DFT results

With HSE06+D3, we obtain for lithium tetraiodogallate (LiGaI4) (space group #14) a calculated direct band gap of 3.41 eV, a density of 4.79 g cm⁻³ and an energy relative to competing phases of -25 meV per atom.
Calculations on ordered Cs0.25Rb0.75Cl (space group #166) with evGW0 yield a calculated band-gap energy of 8.68 eV.
With r2SCAN meta-GGA, we obtain for YLaGe3 (space group #51) a mean atomic volume of 24.1 Å^3/atom.
Calculations on NaMnO2 (space group Pmmn) with HSE06 hybrid DFT yield a calculated band-gap energy of 3.57 eV.
Calculations on La4Y2OsPb2 (space group Immm) with r2SCAN meta-GGA yield a mean atomic volume of 31.6 Å^3/atom.
Calculations on LaSc2AcO6 (space group Pmc21) with DFT (PBE) yield a heat of formation of -3.50 eV atom⁻¹.
With r2SCAN+rVV10, we obtain for aragonite-type praseodymium borate a heat of formation of -3.33 eV atom⁻¹.
With r2SCAN meta-GGA, we obtain for Sn3RuCo2Hf3 (space group #189) a heat of formation of -0.41 eV atom⁻¹.
Calculations on YAlF6 (space group R-3) with r2SCAN meta-GGA yield a calculated band-gap energy of 8.46 eV.
Calculations on Ni2TeO6 (space group #149) with r2SCAN meta-GGA yield a heat of formation of -1.03 eV atom⁻¹.
With r2SCAN with spin-orbit coupling, self-consistent, we obtain for OsMn2Rb3H9 (space group #166) a MCA constant K from self-consistent r2SCAN calculations of -2.69 MJ/m³ and a magnetocrystalline anisotropy energy per magnetic site in r2SCAN with self-consistent spin-orbit coupling of -1.796 meV.
With HSE06 hybrid DFT, we obtain for MoVSeS3 (space group #156) a calculated band-gap energy of 0.55 eV.
With r2SCAN meta-GGA, we obtain for InRh6SmB2 (space group #225) (remark: 4f moments left out; the magnetic order is undecided) a magnetic moment per atom of 0.10 Bohr magnetons per atom.
With r2SCAN meta-GGA, we obtain for copper(I) tetrafluoroborate (CuBF4) (space group #63) a density of 3.49 g cm⁻³, an energy relative to competing phases of 74 meV per atom and a crystal binding energy relative to isolated atoms of 4.67 eV atom⁻¹.
With AFQMC on cohesion (with the RPA's size correction), we obtain for SnSrN2 (space group #166) an auxiliary-field QMC cohesive energy E_coh of 4.12 eV atom⁻¹ and a ratio of the correlation contribution to the total cohesive energy of 60 %.
Calculations on AlCu5 (space group #189) with r2SCAN meta-GGA yield a shear modulus of 57 GPa and a Young's modulus (Y) of 151 GPa.
Calculations on cubic cobalt(II,III) oxide (double counting: following, kelvin: 600) with PBEsol+DMFT at 600 K yield a magnetic-ion contribution to the states at the poorer edge of that gap of 0.0 %.
With DFT (PBE), we obtain for Pt3Ca6Ge (space group #186) a mean atomic volume of 25.1 Å^3/atom.
Experiment gives LaBr3 (P63/m) a formation enthalpy of -904.3 kJ/mol, or -2.343 eV/atom (298.15 K, quoted from Cordfunke and Konings' critical assessment). With DFT (PBE), we obtain for hexagonal lanthanum bromide (space group #176) a heat of formation of -2.02 eV atom⁻¹.
With r2SCAN meta-GGA, we obtain for GdVWO6 (space group P312) a max. atomic moment of 6.86 Bohr magnetons and a saturation magnetisation μ_0M_s of 0.52 T.
Calculations on Sc3C2Cl (space group #12) with r2SCAN+rVV10 yield a magnetic moment per atom of 0.00 Bohr magnetons per atom.
Calculations on Ag2TlKS2 (space group #6) with r2SCAN+rVV10 yield a magnetic moment per atom of 0.00 Bohr magnetons per atom.
With r2SCAN meta-GGA, we obtain for Li4TlY3O8 (space group P-4m2) a mean atomic volume of 12.4 Å^3/atom.
With r2SCAN+U, we obtain for beryllium ferrite (BeFe2O4) (space group #5) a density of 4.02 g cm⁻³ and an energy relative to competing phases of 267 meV per atom.